First-principles data

When cubic Ti6GeSb [#200] is calculated with DFT-r2SCAN, the cell volume per atom is 16.8 Å³ per atom.
We ran DFT-PBEsol on MoReS2Te2 [Imm2] (-1.6% biaxial strain in the (001) plane) and found that its cell volume per atom is 21.0 Å³ per atom.
When orthorhombic Ta6HfRu [#47] is calculated with DFT-r2SCAN, the cell volume per atom is 17.8 Å³ per atom.
When tetragonal Y4ScP5 [#87] is calculated with PET-OMat-S (machine-learned potential), the cell volume per atom is 22.0 Å³ per atom.
When CaIrO3-type Mn2O3 is calculated with DFT-PBEsol, the cell volume per atom is 9.1 Å³ per atom. In the lab, Mn2O3 (Ia-3) shows a volume of 10.43 Å³/atom (diffraction).
When Zr6W [R-3] is calculated with PET-OMAD-S (machine-learned potential), the cell volume per atom is 21.0 Å³ per atom.
When monoclinic InAl7As7P [#8] (-3% (100) biaxial strain) is calculated with SevenNet-0 (machine-learned potential), the cell volume per atom is 22.9 Å³ per atom.
When IrRhPt4Al8 [P2/m] is calculated with DFT-r2SCAN, the cell volume per atom is 15.1 Å³ per atom.
We ran SevenNet-0 (machine-learned potential) on hexagonal La6CuAuAl6Si4 [#189] (+1.5% (0001) biaxial strain) and found that its cell volume per atom is 22.6 Å³ per atom.
When orthorhombic Ru4NiCu3Al8 [#38] (-0.5% (010) biaxial strain) is calculated with DFT-PBEsol, the cell volume per atom is 12.9 Å³ per atom.
We ran vdW-DF3-opt1 on orthorhombic Y2TaN3O [#71] (under 10 GPa) and found that its cell volume per atom is 12.9 Å³ per atom.
When rhombohedral Au3AgSn4 [#146] is calculated with SevenNet-l3i5 (machine-learned potential), the cell volume per atom is 23.0 Å³ per atom.
We ran EAM (force field) on khatyrkite (Al2Cu) (-2.4% (100) biaxial strain) and found that its cell volume per atom is 14.4 Å³ per atom. Measurements on unstrained Al2Cu (I4/mcm) find a volume of 14.96 Å³/atom (diffraction).
When orthorhombic YSn2 [#63] (+1.2% (001) biaxial strain) is calculated with DFT (LDA), the cell volume per atom is 25.2 Å³ per atom.
When monoclinic Ti12FeCo3 [#12] (-2% (001) biaxial strain) is calculated with PET-OMat-S (machine-learned potential), the cell volume per atom is 14.6 Å³ per atom.
When hexagonal CsZnP [#187] is calculated with DFT-r2SCAN, the cell volume per atom is 28.2 Å³ per atom.
When Cu3AlTe4 [I-42m] (+2% uniaxial strain along [001]) is calculated with DFT-PBEsol, the cell volume per atom is 25.6 Å³ per atom.
We ran SevenNet-l3i5 (machine-learned potential) on cubic ScPt2Cd [#225] and found that its cell volume per atom is 17.8 Å³ per atom.
We ran r2SCAN+rVV10 on cubic FeCu7 [#225] (remark: not the ground state) and found that its cell volume per atom is 11.5 Å³ per atom.
We ran DFT-r2SCAN on tetragonal TiNb4 [#87] (under 3 GPa) and found that its cell volume per atom is 17.5 Å³ per atom.
When trigonal BiSF [#156] is calculated with SevenNet-l3i5+D3(BJ) (machine-learned potential), the cell volume per atom is 20.1 Å³ per atom.
When tetragonal YNbO4 [I41/a] is calculated with SevenNet-l3i5 (machine-learned potential), the cell volume per atom is 12.9 Å³ per atom. As measured, YNbO4 (C2/c) has a volume of 12.22 Å³/atom (diffraction).
We ran EAM (force field) on CoNi3Cu2 [P3m1] (-1.2% uniaxial strain along [11-20]) and found that its cell volume per atom is 11.2 Å³ per atom.
When monoclinic Cd2HgS2Te [#8] is calculated with Stillinger-Weber (force field), the cell volume per atom is 27.6 Å³ per atom.
We ran DFT-PBEsol on triclinic Cu2ZnSnSe2Te2 [#1] (P1-ordered, unlike-pair fraction 67%) and found that its cell volume per atom is 25.2 Å³ per atom.
We ran PET-OMat-S (machine-learned potential) on Ti3TaCo4Al4 [Pmm2] (+1% biaxial strain in the (001) plane) and found that its cell volume per atom is 14.0 Å³ per atom.
When 4Hb-TaS2 [P63/mmc] (+0.5% biaxial strain in the (0001) plane) is calculated with vdW-DF3-opt1, the cell volume per atom is 18.8 Å³ per atom. In the lab, unstrained TaS2 (Fmm2) shows a volume of 35.06 Å³/atom (diffraction).
We ran HSE03 on V5RuGe2 [P-4m2] (-1.6% uniaxial strain along [100]) and found that its cell volume per atom is 12.9 Å³ per atom.
When rhombohedral SrGe2P2 [#166] (under uniaxial strain of +1.5% in the [0001] direction) is calculated with r2SCAN+rVV10, the cell volume per atom is 22.0 Å³ per atom.
We ran SevenNet-0 (machine-learned potential) on Rh3AgCu4 [Cm] and found that its cell volume per atom is 13.7 Å³ per atom.
When Ba3Cu4Sb4 [C2/m] (at 8 GPa) is calculated with DFT-r2SCAN, the cell volume per atom is 23.8 Å³ per atom.
When hexagonal Zr3O [#182] (under 15 GPa) is calculated with PET-MAD-S 1.6 (machine-learned potential), the cell volume per atom is 16.2 Å³ per atom. As measured, Zr3O (R-3c) at ambient pressure has a volume of 17.83 Å³/atom (diffraction).